compound & space group & method & result & expt. \\
\hline
In$_3$SbAs$_2$ & P3m1 & PBEsol & density ρ 5.651 g/cm^3; average distance from each atom to its closest neighbor 2.661 Å; lattice parameter a 4.401 Å; c-axis length 10.79 Å; average nearest-neighbor distance at the 4-coordinate Sb site 2.768 Å & - \\
TiTaCSi & R3m & r2SCAN & density ρ 8.250 g/cm^3; average distance from each atom to its closest neighbor 2.286 Å; lattice parameter a 3.070 Å; c-axis length 19.89 Å; average nearest-neighbor distance at the 3-coordinate Ta site 2.179 Å & - \\
GaY$_2$BP$_4$ & Pm & PBEsol & density ρ 4.056 g/cm^3; average distance from each atom to its closest neighbor 2.270 Å; lattice parameter a 5.547 Å; unit-cell parameter b 3.675 Å; c-axis length 7.677 Å; lattice angle β of the conventional cell 91.22 deg & - \\
sodium & Im$\bar{3}$m & PBEsol & density ρ 1.052 g/cm^3; average distance from each atom to its closest neighbor 3.613 Å; lattice parameter a 4.172 Å; average nearest-neighbor distance at the 8-coordinate Na site 3.613 Å & density 0.97 g/cm³ (β, bcc, 293 K), a = 4.291 Å (cI2) \\
MgAg$_2$Al & Fm$\bar{3}$m & PBE & density ρ 6.394 g/cm^3; average distance from each atom to its closest neighbor 2.824 Å; lattice parameter a 6.522 Å; average nearest-neighbor distance at the 8-coordinate Al site 2.824 Å & - \\
InBP$_2$ & P3m1 & PBEsol & density ρ 4.397 g/cm^3; average distance from each atom to its closest neighbor 2.123 Å; lattice parameter a 3.600 Å; c-axis length 6.312 Å; mean distance between the P site and its first-shell neighbors 2.108 Å & - \\
bismuth scandate & R3m & PBEsol & density ρ 6.992 g/cm^3; average distance from each atom to its closest neighbor 2.046 Å; lattice parameter a 5.800 Å; c-axis length 7.385 Å; minimum nearest-neighbour distance for Bi 2.175 Å & - \\
NaZrAl$_4$ & Pm & PBEsol & density ρ 3.241 g/cm^3; average distance from each atom to its closest neighbor 2.824 Å; lattice parameter a 5.112 Å; unit-cell parameter b 2.970 Å; c-axis length 7.694 Å; lattice angle β of the conventional cell 103.0 deg & - \\
Mg3CuO4 & Pm-3m & PBEsol & density ρ 4.492 g/cm^3; average distance from each atom to its closest neighbor 2.100 Å; lattice parameter a 4.200 Å; average nearest-neighbor distance at the 6-coordinate Cu site 2.100 Å & - \\
Al2B2N3P & P3m1 & PBEsol & density ρ 3.143 g/cm^3; average distance from each atom to its closest neighbor 1.702 Å; lattice parameter a 3.022 Å; c-axis length 9.923 Å; mean distance between the Al site and its first-shell neighbors 1.862 Å & - \\
tetragonal tungsten trioxide & P4/ncc & PBE & density ρ 6.774 g/cm^3; average distance from each atom to its closest neighbor 1.842 Å; lattice parameter a 5.341 Å; c-axis length 7.970 Å; minimum nearest-neighbour distance for W 1.769 Å & a = 5.288, c = 7.863 Å (diffraction); WO3 (P21/c): density 7.16 g/cm³ (crystalline, approximate) \\
iron(II) sulfide & P4/nmm & rev-vdW-DF2 & density ρ 4.607 g/cm^3; average distance from each atom to its closest neighbor 2.165 Å; lattice parameter a 3.572 Å; c-axis length 4.967 Å; average nearest-neighbor distance at the 4-coordinate S site 2.165 Å & density 4.3 g/cm³ (mackinawite, natural mineral, minor Ni, calculated from X-ray cell), a = 3.676, c = 5.032 Å (mackinawite, Fe-rich Fe1+xS, x = 0.01-0.08) \\